Simulation summary

Task: estimate the r2SCAN result for a neutral Ba monovacancy (site 1 of 2) in MnTi<sub>2</sub>Ba<sub>3</sub>O<sub>9</sub> in P-3m1, trigonal (periodic cell with 45 atoms).
Answer: largest on-site spin moment 2.571 μB

Task: estimate the rVV10 result for a neutral H monovacancy (site 3 of 3) in NaH<sub>3</sub>O<sub>2</sub> in Pbca, orthorhombic (periodic cell with 48 atoms) (remark: doubtful: differences from other cells or methods may come from unequal k-meshes, smearings or other settings).
Answer: largest on-site spin moment 0.244 μB

Task: estimate the r2SCAN+rVV10 result for a Ca-for-Ba substitution (site 2 of 2) in Fe<sub>2</sub>ZrBa<sub>3</sub>O<sub>9</sub> in P-3m1, trigonal (1 out of 9) (remark: doubtful: the cells may differ in a second way, such as a distortion that only some of them made, so their differences needn't come from the stated change).
Answer: largest on-site spin moment 3.768 μB

Task: estimate the PBEsol result for a Re-for-Nb substitution in Sr<sub>2</sub>AlNbO<sub>6</sub> (strontium aluminum niobate) in Fm-3m, cubic (1 out of 4) (remark: doubtful: two programs disagree under PBEsol).
Answer: largest on-site spin moment 0.827 μB

In experiments on CsMnBr3 (P63/mmc), the ordered moment is 3.3 μB (for Mn, neutron diffraction).
Q: What does HSE06 give for CsMnBr3 in P63/mmc (remark: not the ground state)?
A: The largest on-site spin moment is 4.657 μB.

Task: estimate the r2SCAN result for a neutral Sn vacancy in SnGeSi6 in Pmm2 (32-atom cell).
Answer: largest on-site spin moment 0.014 μB

Q: What does r2SCAN give for a (110)-oriented surface of Al<sub>3</sub>ZnCo<sub>2</sub> in P4/mmm, tetragonal (4.0 Å thick layer)?
A: The largest on-site spin moment is 1.335 μB.

Q: What does MVS give for a Sb-for-Te substitution (site 1 of 5) in ordered Mg<sub>0.4</sub>Cd<sub>0.4</sub>Zn<sub>0.2</sub>Te in Cm, monoclinic (1 out of 15)?
A: The largest on-site spin moment is 0.265 μB.